DFT results

compound; symmetry; system; method; result; measured
CuMn2O6; P-31m; -; r2SCAN; "shear elastic modulus 79 GPa; modulus of elasticity 208 GPa"; -
Ti5Te4; I4/m; (110) surface; r2SCAN+rVV10; surface energy σ 0.49 J/m²; -
In3GeO6; R-3; -; r2SCAN; electrical resistivity due to phonon scattering at 300 K along the least resistive direction 21.66 uOhm cm; -
Ti3SnO8; Immm; -; DD-r2SCANH with spin-orbit coupling; lowest direct band-to-band transition energy minus band gap in DD-r2SCANH 0.00 eV; -
orthorhombic Bi2MoO6; -; -; r2SCAN; volume 13.9 A^3/atom; volume = 13.64 Å³/atom (diffraction)
BaCa2MgSi2O8; P-3; -; r2SCAN; "calculated density 4.08 g/cm³; energy relative to the most stable decomposition products -8 meV atom⁻¹; cohesive energy per atom 6.12 eV per atom"; -
Zn2GaO2N; Cmc2_1; temperature: 600, bands: hse06, carriers: electrons, doping: 19; strained cells' stresses (r2SCAN); longitudinal modulus used as AMSET input 248 GPa; -
LiNd6O4(BO3)3F2; C2/c; -; r2SCAN; "Debye velocity v_D 3.58 km/s; longitudinal sound velocity along the fastest direction 6.85 km/s; lowest elastic wave velocity along any direction 2.87 km/s; polycrystalline acoustic impedance 34.9 MRayl; Cahill minimum thermal conductivity κ_min at 300 K 1.07 W/m-K"; -